Simulation summary

Task: estimate the MS-B86bl result for Mg4RhCu (space group I422).
Answer: calculated band gap 0.00 eV

Q: What does r2SCAN+D3(BJ)-ATM give for tetragonal perovskite SrHfO3?
A: The ΔHf is -3.69 eV per atom.
In experiments on SrHfO3 (Pnma), the formation enthalpy is -1784 kJ/mol (298 K, Kubaschewski's thermochemical tables).

Task: estimate the DFT-r2SCAN result for GeSi2 (space group Imm2, no. 44).
Answer: mean atomic volume 20.9 A^3/atom

Q: What does DFT-PBEsol give for Eu2Mg2SiGe (space group Pmc2_1, no. 26)?
A: The minimum optical phonon frequency ω_min at the Γ point (imaginary modes negative) is 65.20 cm⁻¹.

Task: estimate the r2SCAN+D3(BJ) result for NbPt2S3Se3 (space group Cm).
Answer: ΔHf -0.61 eV per atom

Q: What does DFT-r2SCAN give for Sc2NbB6 (space group P6/mmm, no. 191)?
A: The K0 is 230 GPa.

Task: estimate the DFT-r2SCAN result for CdSn4S2Se3 (space group R3m).
Answer: hole effective mass mh* harmonically averaged over directions 0.494 m₀

Q: What does DFT-HSE06 give for Hf2Cu3Ga (space group R-3m, no. 166)?
A: The DOS near EF (about ±0.2 eV) is 0.458 states/eV per atom, the spin polarization near the Fermi level is 14.63 % and the largest atomic spin magnetic moment is 0.789 Bohr magnetons.

Task: estimate the DFT-PBEsol result for Cs2CuAuO4 (space group Amm2, no. 38) (remark: doubtful).
Answer: one-third of the trace of the high-frequency dielectric tensor 3.738 and mean long-wavelength refractive index 1.933

Task: estimate the DFT-r2SCAN result for Ba2LaZrO6 (space group C2/m, no. 12).
Answer: minimum optical phonon frequency ω_min at the Γ point (imaginary modes negative) 61.69 cm⁻¹

Task: estimate the SG4 result for TiRhCu (space group C2/c, no. 15).
Answer: DOS near EF (about ±0.2 eV) 0.503 states/eV per atom

Task: estimate the DFT-PBEsol result for Cs2Mg2SbBi (space group P4mm, no. 99) (remark: doubtful).
Answer: static relative permittivity 13.4

Q: What does WC give for Au2Al2SeS3 (space group P1) (remark: doubtful: it includes the strain energy of another functional's geometry)?
A: The enthalpy of mixing ΔH_mix from the C2/c end members AuAlS2 and AuAlSe2 is 7.487 meV atom⁻¹.

Task: estimate the SOGGA result for HfPt2In (space group P4/mmm, no. 123) (remark: without LO-TO splitting).
Answer: highest phonon wavenumber at q = 0 (without LO–TO splitting) 173 cm⁻¹

Task: estimate the DFT (LDA) result for LiNaAl2S4 (space group I-4, no. 82).
Answer: calculated band gap 3.61 eV

Task: estimate the DFT-PBEsol result for Ga6N2SbAs3 (space group P1).
Answer: mean separation ⟨d⟩ between antimony and its 4 closest neighbors 2.576 angstrom